DFT results

Crystal, Space group, Functional, Atomic volume [Å^3/atom], lab value
CrMn2Cs2Se4, "Ibam, #72", HSE, 31.0, -
Au3TeBr, "P2_1/m, #11", r2SCAN+rVV10, 27.4, -
La2SnSe4, I-42d, r2SCAN+rVV10, 26.6, -
KAsO3, "Pbcn, #60", r²SCAN, 16.0, "volume = 15.79 Å³/atom (100 K, diffraction)"
Pt2YbSi2, "P4/nmm, #129", r²SCAN, 17.1, -
Al2Si3O8F2, "P1, #1", r²SCAN, 11.8, -
HgPd2Se3, P-3m1, r2SCAN+rVV10, 20.7, -
PdCl2, P-1, r2SCAN+rVV10, 22.5, PdCl2 (Pnnm): volume = 23.33 Å³/atom (diffraction)
La4Pd3As4, Imm2, GGA-PBE, 24.2, -
LiRuO3, R-3, r²SCAN, 10.6, -
Co2NaAs3O10, "P-1, #2", r2SCAN+U, 12.5, "volume = 12.44 Å³/atom (298 K, diffraction)"
SnNaSb, "R-3m, #166", r²SCAN, 32.0, -